Simulation summary

AgCuCdSiS4 [No. 82] / HSE06 / calculated least direct gap 2.13 eV
NaNb3O8 [No. 14] / first-order quasi-harmonic phonons in HSE06 (with r2SCAN's k-mesh correction) / volume at 300 K with vibrations by HSE06 12.34 Å³ per atom / share of the positive part of the expansion at 300 K that modes with a negative Grüneisen parameter cancel, by HSE06 1 %; vs lab value: NaNb3O8 (Pmmn): volume = 14.05 Å³/atom (diffraction)
CaCu5-type YCu5 [No. 191] / r2SCAN / volume 14.5 Å³/atom; vs lab value: volume = 14.81 Å³/atom (diffraction)
Fe5Al6 [No. 71] / r2SCAN+rVV10 / volume 13.2 Å³/atom